Calculated properties

Within DFT (r2SCAN), Ru$_2$Al$_3$ (I4/mmm) (remark: doubtful) is found to have a density of states within about 0.2 eV of the Fermi energy of 0.243 states/eV per atom. TiSiO$_4$ (Cmmm) was studied in DFT-PBE, where its incompressibility equals 236 GPa. Within hybrid DFT (HSE06), ordered GaP$_{0.5}$Sb$_{0.5}$ (I$\bar{4}$2d) is found to have a computed VBM–CBM gap of 1.66 eV. zinc-blende AlP (sheared by +3.6% between the [110] and [001] axes) was studied in DFT-PBEsol, where its G$_H$ equals 46.01 GPa, its Young's modulus (Voigt–Reuss–Hill average) equals 117.2 GPa, its strain-induced change in total energy equals 4.974 meV per atom, its shear stress equals 2.165 GPa and its Voigt-Reuss-Hill Poisson ratio ν$_{VRH}$ equals 0.274. Within DFT (r2SCAN), HfWAlC (P-6m2) is found to have a mean atomic volume of 14.6 Å^3/atom. YScGa$_2$N$_4$ (P4mm) was studied in DFT-PBEsol, where its mean atomic volume equals 11.4 Å^3/atom. Within PET-OMAD-S (machine-learned potential), WSi$_3$C$_4$ (P3m1) is found to have an enthalpy of formation of 0.03 eV per atom. wurtzite InN (P63mc) (-1.5% biaxial strain in the (0001) plane) was studied in GFN1-xTB (tight binding), where its mean atomic volume equals 17.1 Å^3/atom. When unstrained InN (P63mc) is measured, the volume is 15.39 Å³/atom (diffraction).